Li8SnGeO8 (space group Amm2) was studied in LDA+U, where its average volume per atom equals 9.8 Å³ per atom.
Ni2AgCu5 (space group Pmm2) (-2% uniaxial strain along [100]) was studied in DFT (PBEsol), where its average volume per atom equals 11.7 Å³ per atom.
Within OFR2, CaCdGa3 (space group I-4m2) is found to have a D(E) averaged from about 0.2 eV below to about 0.2 eV above E_F of 0.209 states/eV per atom.
Sr2NiTaO6 (space group Fm-3m) was studied in LDA+U, where its D(E) averaged from about 0.2 eV below to about 0.2 eV above E_F equals 0.133 states/eV per atom, its near-E_F spin polarization equals 97.37 % and its largest local spin magnetic moment μ_spin equals 1.343 μ_B.
Within DFT (PBEsol), Rh4Fe (space group R-3m) is found to have a magnetic moment per atom of 0.52 μB/atom.
Within r²SCAN+rVV10, C20H14MnO10 (space group P-1) is found to have a ΔE_f of -0.54 eV/atom.
Within r2SCAN meta-GGA, Mg2Cu (space group Fm-3m) is found to have an average volume per atom of 20.1 Å³ per atom. When Mg2Cu (Fddd) is measured, the volume is 18.22 Å³/atom (diffraction).
Within r²SCAN+rVV10, MgGeO3 ilmenite (+0.5% strain applied along the [0001] axis) is found to have a hole effective mass (harmonic mean over directions) of 1.847 m_0.
Hf3Ni (space group Cmcm) was studied in r²SCAN+rVV10 (remark: doubtful: it includes the strain energy of another functional's geometry), where its ΔE_f equals -0.23 eV/atom.
C6H6Al2F2O4 (space group P-1) was studied in r²SCAN+D4, where its lowest Γ-point phonon frequency excluding acoustic modes (imaginary reported as negative) equals 63.51 cm^-1, its mean electronic dielectric constant ε_∞ equals 2.627 and its static refractive index n(0) averaged over directions equals 1.621.
Ca4NiCo3 (space group Pmm2) was studied in PET-OMat-S (machine-learned potential), where its incompressibility equals 42 GPa.
Within r²SCAN+SOC, Rh2Pt4In7Sn (space group Pm) is found to have a calculated E_g of 0.00 eV.